Simulation summary

r2SCAN+rVV10 run on VMoS4F (P-1, No. 2) (remark: the magnetic order is undecided) finished: highest magnetic moment on any atom = 1.21 μB, magnetization = 0.14 T
r2SCAN meta-GGA run on SrHf2CoP4 (P3m1, No. 156) (remark: the magnetic order is undecided) finished: highest magnetic moment on any atom = 0.67 μB, magnetization = 0.03 T, absolute DOS spin polarization at E_F = 7 %, energy gain of the FM state over the most stable alternative spin configuration = 0.0 meV per magnetic atom
r2SCAN meta-GGA run on SrRu2S5 (C2/m, No. 12) (remark: the magnetic order is undecided) finished: highest magnetic moment on any atom = 0.49 μB, magnetization = 0.08 T, absolute DOS spin polarization at E_F = 37 %, energy gain of the FM state over the most stable alternative spin configuration = 4 meV per magnetic atom
r2SCAN+U run on Co3AuO6 (P2/m, No. 10) finished: highest magnetic moment on any atom = 2.78 μB, magnetization = 0.00 T, energy gain of the FM state over the most stable alternative spin configuration = -204 meV per magnetic atom
r2SCAN meta-GGA run on Zr2Ti6CrMn6Fe9 (R-3m) finished: highest magnetic moment on any atom = 2.69 μB, magnetization = 0.83 T, absolute DOS spin polarization at E_F = 15 %
r2SCAN meta-GGA run on Co2MnSi (Imm2, No. 44) finished: highest magnetic moment on any atom = 3.17 μB, magnetization = 1.56 T, absolute DOS spin polarization at E_F = 31 %, energy gain of the FM state over the most stable alternative spin configuration = 33 meV per magnetic atom; vs experimental value: Co2MnSi (Heusler, Fm-3m): ordered moment 3.57 μB (for Mn); Co2MnSi (L21, Fm-3m): saturation magnetisation 1.256 T
r2SCAN+U run on CoPtO3 (R-3, No. 148) finished: highest magnetic moment on any atom = 2.55 μB, magnetization = 0.00 T, energy gain of the FM state over the most stable alternative spin configuration = -4.6 meV per magnetic atom
r2SCAN meta-GGA run on FeIr (Pm-3m) finished: highest magnetic moment on any atom = 3.35 μB, magnetization = 0.00 T, absolute DOS spin polarization at E_F = 0.00 %, energy gain of the FM state over the most stable alternative spin configuration = -138.2 meV per magnetic atom
r2SCAN meta-GGA run on Sc2Re (I4/mcm) (remark: the magnetic order is undecided) finished: highest magnetic moment on any atom = 0.07 μB, magnetization = 0.06 T, absolute DOS spin polarization at E_F = 4 %, energy gain of the FM state over the most stable alternative spin configuration = 1 meV per magnetic atom
r2SCAN meta-GGA run on Mg4Co5Ru3 (P-6m2, No. 187) finished: highest magnetic moment on any atom = 1.87 μB, magnetization = 0.58 T, absolute DOS spin polarization at E_F = 43 %, energy gain of the FM state over the most stable alternative spin configuration = 8 meV per magnetic atom
r2SCAN meta-GGA run on Fe5B2S (I4/mcm, No. 140) finished: highest magnetic moment on any atom = 2.63 μB, magnetization = 1.74 T, absolute DOS spin polarization at E_F = 55 %, energy gain of the FM state over the most stable alternative spin configuration = 26 meV per magnetic atom
r2SCAN meta-GGA run on Ti2FeRu5B2 (P4/mbm, No. 127) finished: highest magnetic moment on any atom = 2.95 μB, magnetization = 0.00 T, absolute DOS spin polarization at E_F = 0.00 %, energy gain of the FM state over the most stable alternative spin configuration = -43 meV per magnetic atom
r2SCAN+rVV10 run on MnTiTe2 (P-3m1, No. 164) finished: highest magnetic moment on any atom = 4.28 μB, magnetization = 0.00 T, absolute DOS spin polarization at E_F = 0.00 %, energy gain of the FM state over the most stable alternative spin configuration = -122 meV per magnetic atom
r2SCAN+U run on Ni2ScNbO6 (P-1, No. 2) finished: highest magnetic moment on any atom = 1.67 μB, magnetization = 0.00 T, energy gain of the FM state over the most stable alternative spin configuration = -85 meV per magnetic atom
r2SCAN meta-GGA run on VNiC (Pmma, No. 51) (remark: the magnetic order is undecided) finished: highest magnetic moment on any atom = 0.80 μB, magnetization = 0.27 T, absolute DOS spin polarization at E_F = 45 %, energy gain of the FM state over the most stable alternative spin configuration = 0.0 meV per magnetic atom
r2SCAN meta-GGA run on SrTiCu (I4/mmm, No. 139) (remark: the magnetic order is undecided) finished: highest magnetic moment on any atom = 0.05 μB, magnetization = 0.01 T, absolute DOS spin polarization at E_F = 4 %
r2SCAN+rVV10 run on Ni4Bi2S (P-1, No. 2) (remark: the magnetic order is undecided) finished: highest magnetic moment on any atom = 0.78 μB, magnetization = 0.11 T, absolute DOS spin polarization at E_F = 36 %, energy gain of the FM state over the most stable alternative spin configuration = 0.0 meV per magnetic atom
r2SCAN meta-GGA run on GeIr2O5 (P1, No. 1) (remark: the magnetic order is undecided) finished: highest magnetic moment on any atom = 0.23 μB, magnetization = 0.01 T, absolute DOS spin polarization at E_F = 1 %, energy gain of the FM state over the most stable alternative spin configuration = -15 meV per magnetic atom
DFT (PBEsol) run on Hf2Mn4Zn3C3 (Cmcm, No. 63) (remark: the magnetic order is undecided) finished: highest magnetic moment on any atom = 0.43 μB, magnetization = 0.00 T, absolute DOS spin polarization at E_F = 0.00 %, energy gain of the FM state over the most stable alternative spin configuration = -2 meV per magnetic atom
r2SCAN meta-GGA run on Ag4CdFe2SnO8 (P2/c, No. 13) finished: highest magnetic moment on any atom = 3.92 μB, magnetization = 0.00 T, energy gain of the FM state over the most stable alternative spin configuration = -48 meV per magnetic atom
r2SCAN+U run on CaFeScO4 (P21/m, No. 11) finished: highest magnetic moment on any atom = 4.00 μB, magnetization = 0.00 T, energy gain of the FM state over the most stable alternative spin configuration = -52 meV per magnetic atom
r2SCAN meta-GGA run on NaV6O15 (Cm) (remark: the magnetic order is undecided) finished: highest magnetic moment on any atom = 0.23 μB, magnetization = 0.04 T, absolute DOS spin polarization at E_F = 100 %, energy gain of the FM state over the most stable alternative spin configuration = 0.0 meV per magnetic atom
r2SCAN meta-GGA run on Nb2Mn3Ga (P63/mmc, No. 194) finished: highest magnetic moment on any atom = 2.91 μB, magnetization = 0.00 T, absolute DOS spin polarization at E_F = 0.00 %, energy gain of the FM state over the most stable alternative spin configuration = -186 meV per magnetic atom
r2SCAN meta-GGA run on MoCo3Ni3 (P21/m, No. 11) (remark: the magnetic order is undecided) finished: highest magnetic moment on any atom = 2.03 μB, magnetization = 0.80 T, absolute DOS spin polarization at E_F = 25 %
r2SCAN+rVV10 run on Ca5P3 (Pnma, No. 62) (remark: the magnetic order is undecided) finished: highest magnetic moment on any atom = 0.07 μB
r2SCAN meta-GGA run on NbCrCo2 (I4/mmm) finished: highest magnetic moment on any atom = 2.65 μB, magnetization = 1.12 T, absolute DOS spin polarization at E_F = 80 %, energy gain of the FM state over the most stable alternative spin configuration = 95 meV per magnetic atom
r2SCAN meta-GGA run on LuFe2Zn4 (I4/mmm, No. 139) (remark: the magnetic order is undecided) finished: highest magnetic moment on any atom = 2.78 μB, magnetization = 0.55 T, absolute DOS spin polarization at E_F = 49 %, energy gain of the FM state over the most stable alternative spin configuration = 0.6 meV per magnetic atom
r2SCAN+rVV10 run on CrHfNSe2 (P-1) (remark: the magnetic order is undecided) finished: highest magnetic moment on any atom = 2.90 μB, magnetization = 0.41 T, energy gain of the FM state over the most stable alternative spin configuration = 0.0 meV per magnetic atom
r2SCAN+rVV10 run on titanium monophosphide (TiP) (I41md, No. 109) (remark: the magnetic order is undecided) finished: highest magnetic moment on any atom = 0.48 μB, magnetization = 0.27 T, absolute DOS spin polarization at E_F = 6 %, energy gain of the FM state over the most stable alternative spin configuration = 0.5 meV per magnetic atom
r2SCAN+U run on lithium copper vanadate (LiCuVO4) (Imma, No. 74) finished: highest magnetic moment on any atom = 0.67 μB, magnetization = 0.00 T, energy gain of the FM state over the most stable alternative spin configuration = -4 meV per magnetic atom; vs experimental value: ordered moment 0.31 μB (orthorhombically distorted inverse spinel, single crystal, for Cu, elastic neutron diffraction), saturation moment per atom 0.1643 μB (single crystal, in a saturating field, along c, 1.3 K, pulsed-field magnetisation)
r2SCAN+U run on Mg3NiO4 (Pm-3m) finished: highest magnetic moment on any atom = 1.65 μB, magnetization = 0.00 T, energy gain of the FM state over the most stable alternative spin configuration = -138 meV per magnetic atom
r2SCAN meta-GGA run on Mn3CoRu4 (P63/mmc, No. 194) finished: highest magnetic moment on any atom = 3.39 μB, magnetization = 0.00 T, absolute DOS spin polarization at E_F = 0.00 %, energy gain of the FM state over the most stable alternative spin configuration = -195 meV per magnetic atom